Simulation summary

VCo3Cu (R-3m) / r2SCAN / formation energy from the elements -0.01 eV atom⁻¹
GaSnSbO$_6$ (P4$_2$nm) / r2SCAN / formation energy from the elements -1.83 eV atom⁻¹
Li2PrBO4 (I-42m) / r2SCAN / formation energy from the elements -2.76 eV atom⁻¹
CuCrO$_2$ (R$\bar{3}$m) / r2SCAN / formation energy from the elements -1.76 eV atom⁻¹; vs experiment: formation enthalpy -670.8 kJ/mol, or -1.738 eV/atom (delafossite 3R, powder, 298 K, third-law analysis of literature emf data with measured heat capacity)
HgIn32Sn8S31 (P1) / r2SCAN / formation energy from the elements -0.62 eV atom⁻¹
BaSi(BO$_3$)$_2$ (R$\bar{3}$) / r2SCAN+rVV10 / formation energy from the elements -2.92 eV atom⁻¹
PbNi2Re2TeO14 (P3) / r2SCAN+U+rVV10 / formation energy from the elements -1.41 eV atom⁻¹
Ti2MoSi(PO4)6 (R3) / r2SCAN+U+rVV10 / formation energy from the elements -2.57 eV atom⁻¹
GeWO$_4$ (Cmmm) / r2SCAN+U / formation energy from the elements -1.95 eV atom⁻¹
InTe (R$\bar{3}$m) / r2SCAN+rVV10 / formation energy from the elements -0.43 eV atom⁻¹; vs experiment: InTe (I4/mcm): formation enthalpy -17.2 kcal/mol (298 K)
Sr3Sc2N4 (C2/c) / r2SCAN / formation energy from the elements -1.26 eV atom⁻¹
Fe$_3$AlSi$_5$ (Cmm2) / r2SCAN / formation energy from the elements -0.23 eV atom⁻¹
Mg$_2$PdO$_4$ (Cm) / r2SCAN / formation energy from the elements -1.94 eV atom⁻¹
Th$_2$HSe (P4/nmm) / r2SCAN / formation energy from the elements -0.98 eV atom⁻¹
TlHf$_2$N$_3$ (P$\bar{3}$m1) / r2SCAN / formation energy from the elements -1.35 eV atom⁻¹
CsHfZrTi$_4$GaSi$_9$Te$_2$ (Pmmm) / r2SCAN+rVV10 / formation energy from the elements -0.69 eV atom⁻¹